Ti6FeGa2 (P-62m); r²SCAN+rVV10; volume per atom 15.7 A^3/atom
Rb3PoF (Pm-3m); LDA; hole effective mass (harmonic mean over directions) 0.465 mₑ; Hill shear modulus 14.92 GPa; VRH Young's modulus 37.46 GPa; stiffness matrix element C11 49.74 GPa; stiffness matrix element C12 13.34 GPa
Sb2Se2Te (R-3m), ε_[11-20] = -1%, uniaxial; HSE06+D3; computed direct band gap 0.874 eV; E(ε) − E(0) 0.618 meV atom⁻¹; σ_uniaxial (tensile > 0) -0.663 GPa
YHf2Al4 intermetallic (I4/mmm), (001)-plane biaxial strain: +0.8%; BEEF-vdW (remark: doubtful: the average over energy may be far from the value at the Fermi level itself, and can even change the other way); average DOS within approximately ±0.2 eV of the Fermi level 0.800 states/eV per atom
Ag2GeS2Te (Imm2); PET-MAD-S 1.6 (machine-learned potential) (remark: without LO-TO splitting); highest Γ-point phonon frequency 375 1/cm
GeBi2Te4 (R3m), R3m ordering, 30% unlike pairs; PET-MAD-S 1.6 (machine-learned potential) (remark: doubtful: it includes the strain energy of another functional's geometry); energy per atom referenced to the R-3m-ordered phase with 40% unlike pairs 7.548 meV atom⁻¹
Li2SiWO6 (R-3), R-3 ordering, 100% unlike pairs; vdW-DF-C09; computed band-gap energy 2.74 eV
La4SnPTe2 (P2/m); r²SCAN; volume per atom 33.2 A^3/atom
C14H4S12 (P-1); DD-r²SCANH; computed direct band gap 2.716 eV
C51H33Cl3O4S4 (P1); rVV10 (remark: without LO-TO splitting); highest Γ-point phonon frequency 3135 1/cm
InB7P6As2 (P3m1), (0001)-plane biaxial strain: +1.6%; rMS-RPBEl; average DOS within approximately ±0.4 eV of the Fermi level 0.113 states/eV per atom
P2O2Se (I4/mmm); r²SCAN; average DOS within approximately ±0.2 eV of the Fermi level 0.115 states/eV per atom
barium strontium palladium telluride Ba3SrPd4Te4 (C2), (010)-plane biaxial strain: +1.5%; GGA-PBEsol (remark: doubtful: the gap is so narrow that the bands may be crossed or inverted); computed band-gap energy 0.10 eV
scandium platinum phosphide Sc2Pt8P (P4/mmm); LDA; computed band-gap energy 0.00 eV
Ga4As3Sb (P-4m2); GGA-PBEsol; volume per atom 24.3 A^3/atom
C5H5ClIAs (P2_1/m), at a pressure of 3 GPa; PBEsol+D3(BJ); hole effective mass (harmonic mean over directions) 1.243 mₑ
Ga2Al5As4Sb3 (R3m); HSE; computed direct band gap 0.522 eV
Cu2HgSiSeS2Te (Cm); HISS+SOC; computed band-gap energy 1.50 eV
Co5Al intermetallic (P-62m); GGA-PBEsol; orbital moment m_orb of the most strongly magnetic element 0.067 Bohr magnetons; isotropic Poisson ratio (VRH) 0.328; polycrystalline longitudinal sound velocity 6.232 km/s; isotropic aggregate VS 3.154 km/s; Debye characteristic temperature from elastic data 477.7 K
Ti2Ru5 intermetallic (R-3m); r²SCAN; average DOS within approximately ±0.2 eV of the Fermi level 1.023 states/eV per atom
TaCoSe2 (P21/c), at 6 GPa; r²SCAN+D3(BJ); volume per atom 17.4 A^3/atom
Tl-2212 (Ba2CaCu2Tl2O8), ε_[100] = +2.4%, uniaxial; GGA-PBEsol; average DOS within approximately ±0.4 eV of the Fermi level 0.157 states/eV per atom; E(ε) − E(0) 2.903 meV atom⁻¹; σ_uniaxial (tensile > 0) 2.925 GPa
C10H12N2O8S2 (P-1), +1% biaxial strain in the (001) plane; HSE06+D3; computed band-gap energy 5.14 eV
gallium tin oxide GaSnO3 (P-31m); RPA@r²SCAN; formation energy -1.78 eV/atom
Y2Zr6SO (Fm-3m); HSE (remark: doubtful: it includes the strain energy of another functional's geometry); formation energy -0.92 eV/atom
PdCu4 intermetallic (P4_2/m), (001)-plane biaxial strain: +2.4%; GGA-PBEsol; volume per atom 12.2 A^3/atom [measured: unstrained PdCu4 (P42/m): volume = 12.44 Å³/atom (diffraction)]
zinc lanthanum gold telluride Zn2LaAuTe4 (P2/m), at a pressure of 1 GPa; vdW-DF2; average DOS within approximately ±0.2 eV of the Fermi level 0.199 states/eV per atom
Fe4Pd4Co5 intermetallic (I4/m); PET-OMat-S (machine-learned potential); formation energy -0.01 eV/atom
zirconium titanium germanide Zr2Ti2Ge3 (C2/m); GGA-PBEsol; volume per atom 19.5 A^3/atom
Ti3Ni4 (I4/mmm); PET-OMat-S (machine-learned potential) (remark: without LO-TO splitting); highest Γ-point phonon frequency 268 1/cm
GeCoSi (Pnma); PBEsol+DMFT; largest paramagnetic-state d-shell local moment at long times 0.156 Bohr magnetons; largest instantaneous d-electron local moment 1.361 Bohr magnetons; m*/m_band 1.302
CoVAl intermetallic (I4mm), at the lattice parameters of CoFeAl; revTPSS; average DOS within approximately ±0.2 eV of the Fermi level 0.916 states/eV per atom; average electron speed at the Fermi level 2.567 10⁵ m/s